First-principles data

crystal  space group  system  theory  remark  result  measured
CGe15  P1, #1  neutral vacancy on the germanium sublattice (V_Ge) (site 2 of 15), 32 atoms/cell  DFT-HSE06  -  electronic density of states near the Fermi level (within about 0.4 eV) 0.145 states/eV per atom  -
TeTi2  C2/m, #12  (001)-oriented surface, thickness t = 9.4 Å  PET-OMat-S (machine-learned potential)  -  surface energy per unit area 0.38 J m-2  -
Au2Ga4Sr3  C2/m, #12  (010)-oriented surface, thickness t = 9.0 Å  DFT-PBEsol  -  electronic density of states near the Fermi level (within about 0.2 eV) 0.669 states/eV per atom  -
Se5Sn  C2/m, #12  atomically thin sheet, thickness of 4 layers  TASK  -  conduction band minimum below the vacuum level 4.90 eV  -
ordered CsSrAs0.5Sb0.5  P4mm, #99  neutral antisite strontium on the cesium sublattice (Sr_Cs) (14-fold site), 24 atoms/cell  DFT-r2SCAN  -  average outward relaxation of the first-neighbor shell around the defect -0.007 angstrom; greatest distance moved by any host atom 0.377 angstrom  -
NiPd4  I4/mmm, #139  (001)-oriented surface, thickness t = 9.3 Å  vdW-DF-cx  -  calculated band gap Eg 0.00 eV  -
ordered Zr0.2Ti0.8Fe  P4/mmm, #123  neutral antisite titanium on the zirconium sublattice (Ti_Zr), 40-atom cell, chemical potentials of the pure elements  DFT-PBEsol  -  E_form -0.58 eV  -
La2Pd2Pt  Immm, #71  -  vdW-DF3-opt2  -  electronic density of states near the Fermi level (within about 0.2 eV) 0.573 states/eV per atom  -
CdHgZn6Se8  P-42m  neutral Cd interstitial, 32-atom cell, from the pure elements  r2SCAN+rVV10+SOC  doubtful: it includes the strain energy of another functional's geometry  E_form 2.09 eV  -
ordered Sr0.5Ca0.5RuO3  Amm2, #38  -  r2SCAN+rVV10  -  electronic density of states near the Fermi level (within about 0.4 eV) 0.627 states/eV per atom  -
TiFe2Rh  F-43m  (110) surface, 6.2 Å film  vdW-DF  doubtful  electronic density of states near the Fermi level (within about 0.2 eV) 0.785 states/eV per atom; near-EF spin polarization -48.20 %; largest single-site spin moment (m_max) 2.825 Bohr magnetons  -
MnO3Zn2  Cc, #9  neutral vacancy on the manganese sublattice (V_Mn), 36 atoms/cell  DFT-r2SCAN  -  calculated widest gap in the density of states around EF 0.374 eV; calculated gap between the highest occupied and lowest unoccupied levels 0.374 eV  -
CTa2  -  (11-20) slab, ca. 8 Å thick  DFT (LDA)  -  electronic density of states near the Fermi level (within about 0.2 eV) 0.643 states/eV per atom  -
K2SCl4Br2  I4/m  (101) surface, 22.7 Å film  DFT-r2SCAN  -  conduction band minimum below the vacuum level 4.48 eV  -
Mo3Ta2  P4/mmm, #123  (101)-oriented surface, thickness t = 12.5 Å  DFT-HSE06  -  electronic density of states near the Fermi level (within about 0.2 eV) 0.587 states/eV per atom  -
Cd4ZnSeTe4  R3m  (11-20) surface, 4.5 Å film  DFT-r2SCAN  -  calculated Eg (direct) 2.382 eV  -
Zr2Ti3NbN6  Pmm2  neutral N vacancy (site 4 of 6), 48-atom cell, from the pure elements  DFT-r2SCAN  -  E_form 2.87 eV  -
Ba3Ga2Si2  C2/m, #12  substitutional indium impurity at the silicon site (In_Si), site fraction 1/10  PET-OMat-S (machine-learned potential)  -  substitution energy 0.18 eV  -
Li2SiZn  F-43m, #216  substitutional lead impurity at the lithium site (Pb_Li) (next to 4 Li and 4 Si), site fraction 1/16  WC  -  calculated gap between the highest occupied and lowest unoccupied levels 0.000 eV  -
O6SnSr2Ti  Fm-3m, #225  -  MACE-MPA-0+D3(BJ) (machine-learned potential)  -  mean atomic volume 12.7 Å3/atom  -
Mg3N4W  Pmn2_1, #31  substitutional vanadium impurity at the tungsten site, site fraction 1/4  DD-r2SCANH  -  calculated widest gap in the density of states around EF 3.383 eV; calculated gap between the highest occupied and lowest unoccupied levels 1.520 eV; net spin magnetization integrated over the cell 1 Bohr magnetons; largest single-site spin moment (m_max) 0.287 Bohr magnetons  -
FeMo2O8Rb  P-3, #147  (10-10)-oriented surface, thickness t = 4.9 Å  PBEsol+SOC  not the ground state  largest single-site spin moment (m_max) 2.540 Bohr magnetons; largest absolute orbital contribution to an atom's magnetic moment 0.017 Bohr magnetons  -
MnNi3  I4/mmm  -  PET-OMat-S (machine-learned potential)  not the ground state  mean atomic volume 11.2 Å3/atom  MnNi3 (Pm-3m): volume = 11.60 Å³/atom (diffraction)
Ag4SiSe4  Cm  -  DFT-PBEsol  -  min. optical phonon freq. at Γ (imag. as negative) 38.05 cm-1  -